DFT results

## Al2 N1 P1 (P3m1)
LDA results
remark: doubtful: it includes the strain energy of another functional's geometry
E_f: -0.83 eV atom⁻¹

## CsRbK2Au2Bi2 (Pm)
r2SCAN results
cell volume per atom: 39.2 Å³/atom

## Au1 Zn5 (P-62m), -1.5% biaxial strain in (0001), no Poisson relaxation
r2SCAN+rVV10 results
density of states N(E) averaged over approximately E_F ± 0.2 eV: 0.162 states/eV per atom
strain energy per atom: 5.882 meV per atom
average in-plane normal stress (+ tensile, − compressive): -4.521 GPa

## Ga4 Mn1 (Im-3m), at 2 gigapascals
rMS-RPBEl results
computed bandgap: 0.00 eV
experiment: Ga4 Mn1 (Im-3m) at ambient pressure: band gap 0 eV (a metal, no gap)

## Al2 Ru1 (Fddd), -1% isotropic strain within the (001) plane
HSE06 results
cell volume per atom: 13.4 Å³/atom

## Al4PAs3 (P-4m2)
r2SCAN results
E_f: -0.66 eV atom⁻¹

## Ag1 Pd1 Zn3 (C2/c), at 7.5 gigapascals
PBEsol results
lowest zone-centre optic mode frequency (negative when imaginary): 53.60 1/cm

## Au1 Na3 S2 (R-3c)
r2SCAN results
total (electronic + ionic) dielectric constant: 7.3

## Zr3Bi2 (R-3m), on the lattice of Ti3Bi2
r2SCAN results
lowest zone-centre optic mode frequency (negative when imaginary): 61.46 1/cm

## Be2 Hg1 Mg1 Te4 (P3m1)
r2SCAN results
electron effective mass: 0.16 m_e

## wurtzite cadmium sulfide (P63mc), +2% [0001] uniaxial strain, lateral dimensions fixed
HSE06 results
computed bandgap: 2.12 eV
experiment: unstrained CdS (P63mc): band gap 2.4 eV (295 K)

## Ag2CdSiSeTe3 (Cm)
r2SCAN results
electron effective mass: 0.10 m_e